DFT results

| compound | space group | case | functional | remark | result | measured |
|---|---|---|---|---|---|---|
| Cs2OsO2F4 | C2/m | - | r2SCAN meta-GGA | - | cell volume per atom 19 Å³/atom | - |
| ThTeF2 | Pmmn, orthorhombic | -2.4% strain applied along the [001] axis | HSE06 hybrid DFT | - | calculated Eg 2.2 eV | - |
| FeAu3 | I4/mmm, tetragonal | - | DFT (PBEsol) | - | E_form 0.1 eV/atom | - |
| chalcopyrite CuInS2 | I-42d | at 3 GPa | PBEsol0 | - | calculated smallest direct gap 1.875 eV | CuInS2 (chalcopyrite, I-42d) at ambient pressure: band gap 1.5 eV |
| TiPtSi | P63mc | - | r2SCAN meta-GGA | - | mean density of states in a window of roughly ±0.2 eV centred on EF 0.314 states/eV per atom; polycrystalline shear modulus in the Voigt-Reuss-Hill approximation 76.14 GPa; E_VRH 199.4 GPa; ΔE relative to Pnma 73.06 meV per atom; polycrystalline Poisson's ratio ν (Hill average) 0.309; polycrystalline longitudinal elastic wave velocity vl 5.317 km s⁻¹ | - |
| Ti2O3 | Immm, orthorhombic | - | GFN1-xTB (tight binding) | - | cell volume per atom 10 Å³/atom | Ti2O3 (R-3c): volume 10.44 Å³/atom (diffraction) |
| Ca2Hf3O8 | C2/m | - | r2SCAN+D3(BJ) | - | average high-frequency dielectric constant 3.600; direction-averaged n(0) 1.897 | - |
| AlSbO4 | P21/c, monoclinic | - | r2SCAN meta-GGA | - | E_form -2.3 eV/atom | - |
| VSi2 | Fddd, orthorhombic | -1.5% biaxial strain parallel to (100), zero out-of-plane strain | SevenNet-l3i5 (machine-learned potential) | without LO-TO splitting | top zone-centre optical mode 470 cm-1 | - |
| HgAlSBr | P3m1, trigonal | - | HSE03 | - | calculated Eg 1.7 eV | - |
| Ba5SrTe2Se4 | C2/m, monoclinic | - | DFT (PBEsol) | - | polycrystalline transverse sound velocity 2.047 km s⁻¹; elastic-constant Debye temperature TD 204.7 K | - |
| BaMgBiF | P4/nmm, tetragonal | under biaxial strain of +1% in the (001) plane | DFT (PBEsol) | - | calculated Eg 1.0 eV | unstrained BaMgBiF (LaOAgS-type (1111) tetragonal, P4/nmm): band gap 0.9 eV (powder, diffuse reflectance) |